Calculated properties

GaAlN2 in P3m1, No. 156 by DFT-PBEsol => atomic volume 10.9 Å3/atom
LuInGa2O6 in R3, No. 146 by MACE-MPA-0 (machine-learned potential) => atomic volume 11.6 Å3/atom
hexagonal GST-147 by rVV10 => atomic volume 33.1 Å3/atom
Pb4C3Ge in Amm2, No. 38, -2% [001] uniaxial strain by DFT-PBEsol => atomic volume 21.4 Å3/atom
Mo4SSe5Te2 in P3m1, No. 156, P3m1 atomic arrangement with 4% mixed pairs by PBE+D3(BJ) => atomic volume 20.4 Å3/atom
HgMg2S2Se in P3m1, No. 156 by DFT-PBEsol => atomic volume 24.7 Å3/atom
cubic lead titanate in Pm-3m, No. 221 by revPBE => atomic volume 12.7 Å3/atom [lab value: PbTiO3 (P4mm): volume 12.66 Å³/atom (90 K, diffraction)]
LiAlSn2P4 in I-4, at 3 GPa by PET-OMat-S (machine-learned potential) => atomic volume 22.2 Å3/atom